DFT results

formula & symmetry & system & method & remark & highest Γ-point phonon frequency [cm⁻¹] & expt. \\
\hline
CoMoNbTi & Imm2 & - & DFT-PBEsol & without LO-TO splitting & 285 & - \\
Mn3Pd5Pt2 & P4/mmm & - & PET-OMat-S (machine-learned potential) & without LO-TO splitting & 240 & - \\
As3KZn4 & P4/mmm & - & PET-OMat-S (machine-learned potential) & without LO-TO splitting & 210 & - \\
Ba5Ga5Si & P-6m2 & - & PET-OMAD-S (machine-learned potential) & without LO-TO splitting & 204 & - \\
Dy3GeSi2Zn3 & P-62m & - & MACE-MPA-0 (machine-learned potential) & without LO-TO splitting & 257 & - \\
BaBiHgK & F-43m & - & DFT-PBEsol & without LO-TO splitting & 119 & - \\
CaGeHg & P4/nmm & - & PET-MAD-S 1.6 (machine-learned potential) & without LO-TO splitting & 186 & - \\
Ni4CuIn5 & P3m1 & - & PET-OMat-S (machine-learned potential) & without LO-TO splitting & 233 & - \\
Ti5GeSi2 & I4/mcm & - & SevenNet-0 (machine-learned potential) & without LO-TO splitting & 422 & - \\
GeO4Zn2 & R-3 & uniaxially strained by -3% along [0001] & DFT-PBEsol & without LO-TO splitting & 779 & unstrained GeO4Zn2 (R-3): highest zone-centre phonon = 802 cm⁻¹ (micro-Raman) \\
Au2Mg3Pt & P4/mmm & - & DFT (LDA) & without LO-TO splitting & 316 & - \\
NaCu2LaP2 & P-3m1 & - & PET-OMAD-S (machine-learned potential) & without LO-TO splitting & 282 & - \\